First-principles data

We ran DFT-PBEsol on Ba$_2$TiSnO$_6$ [P4/mmm, no. 123] and found that its volume is 13.3 Å³/atom.

We ran PBE+D3(BJ) on Nb3ReS4Se4 [P3m1] and found that its volume is 19.4 Å³/atom.

We ran DFT (LDA) on Al$_2$AsSb [R3m, no. 160] ((10$\bar{1}$0) biaxial strain, ε = +0.8%) and found that its volume is 25.6 Å³/atom.

We ran DFT-PBEsol on Ba3ZrHf2O9 [P4/mmm] and found that its volume is 14.5 Å³/atom.

When Zr$_2$HfTiO$_8$ [P1, no. 1] ((100) biaxial strain, ε = +1%) is calculated with SevenNet-l3i5 (machine-learned potential), the volume is 11.9 Å³/atom.

We ran PBE+D3(BJ) on W$_2$MoReSe$_8$ [P3m1, no. 156] ((10$\bar{1}$0) biaxial strain, ε = -2.25%) and found that its volume is 18.8 Å³/atom.

When half-Heusler HfNiSi is calculated with DFT-r2SCAN, the volume is 15.8 Å³/atom.

We ran DFT-PBEsol on Ca3Zr2SnO9 [P4/mmm] (at 3 GPa) and found that its volume is 13.3 Å³/atom.

We ran PET-MAD-S 1.6 (machine-learned potential) on Al$_3$GaN$_4$ [Pm, no. 6] and found that its volume is 10.7 Å³/atom.

We ran DFT-PBEsol on TaRuCoNi [F$\bar{4}$3m, no. 216] and found that its volume is 13.1 Å³/atom.

We ran DFT-r2SCAN on 2H-Au and found that its volume is 17.6 Å³/atom. When it is measured, the volume is 17.77 Å³/atom (diffraction).

When InAlPSb [P3m1, no. 156] ((10$\bar{1}$0) biaxial strain, ε = -1.6%) is calculated with SevenNet-l3i5 (machine-learned potential), the volume is 27.3 Å³/atom.

When RhPt2 [Immm] is calculated with DFT-PBE, the volume is 15.1 Å³/atom.

We ran EAM (force field) on Fe$_3$Co$_4$Ni$_5$ [Pmm2, no. 25] and found that its volume is 11.2 Å³/atom.

We ran DFT-PBEsol on wurtzite InP and found that its volume is 25.3 Å³/atom. In experiments on InP (F-43m), the volume is 25.03 Å³/atom (diffraction).

When 1T-TiSe$_2$ is calculated with rev-vdW-DF2, the volume is 21.4 Å³/atom. Experimentally, it has a volume of 21.60 Å³/atom (diffraction).